Computed values

* intermetallic PdHg$_2$Zn (Pmm2, no. 25), biaxially strained by +1.5% in the (001) plane: GGA-PBEsol volume 17.5 Å³/atom
* tantalum niobium nitride (TaNb$_7$N$_8$) (Fmm2, no. 42): PET-MAD-S 1.6 (machine-learned potential) volume 10.9 Å³/atom
* intermetallic TiTaNbRu$_3$ (Amm2, no. 38), biaxially strained by -3.6% in the (010) plane: GGA-PBEsol volume 14.5 Å³/atom
* tetragonal perovskite KNbO$_3$: GGA-PBEsol volume 12.8 Å³/atom [experimental value: volume = 12.98 Å³/atom (diffraction)]
* strontium vanadium fluoride (SrVF$_5$) (C2/c, no. 15): PBE+U volume 16.8 Å³/atom [experimental value: SrVF5 (P21/c): volume = 13.46 Å³/atom (diffraction)]
* H$_2$SeO$_4$ (P2$_1$2$_1$2$_1$, no. 19): MACE-MPA-0+D3(BJ) (machine-learned potential) volume 12.1 Å³/atom [experimental value: volume = 11.54 Å³/atom (diffraction)]
* magnesium zinc oxide (Mg$_6$ZnO$_7$) (R-3m, no. 166), -1.6% [0001] uniaxial strain: GGA-PBE volume 9.6 Å³/atom
* intermetallic Ti$_2$CdPb (P4/mmm, no. 123): PET-OMAD-S (machine-learned potential) volume 18.8 Å³/atom
* intermetallic NiAl (R-3m, no. 166), -1.6% [1-100] uniaxial strain: MACE-MPA-0 (machine-learned potential) volume 12.4 Å³/atom [experimental value: unstrained NiAl (Pm-3m): volume = 11.96 Å³/atom (diffraction)]
* L12 LuAl3 (Pm-3m), -1% biaxial strain in the (001) plane: GGA-PBE volume 18.2 Å³/atom
* cesium tantalum sulfide (CsTaS$_3$) (P6$_3$mc, no. 186), biaxially strained by +2% in the (0001) plane: r²SCAN volume 29.9 Å³/atom
* fcc Ti: revTPSS volume 16.9 Å³/atom [experimental value: Ti (P63/mmc): volume = 17.66 Å³/atom (diffraction)]
* Cu$_4$SnSiO$_8$ (P2/m, no. 10), biaxially strained by +3% in the (001) plane: PET-OMat-S (machine-learned potential) volume 10.9 Å³/atom
* intermetallic RhCo$_5$Al$_6$ (P4/mmm, no. 123): MACE-MPA-0 (machine-learned potential) volume 11.9 Å³/atom
* Ni$_2$AsI (R3m, no. 160): GGA-PBE volume 22.2 Å³/atom
* iridium platinum silicide (IrPtSi$_2$) (Pmn2$_1$, no. 31), -0.5% [100] uniaxial strain: PET-OMAD-S (machine-learned potential) volume 14.4 Å³/atom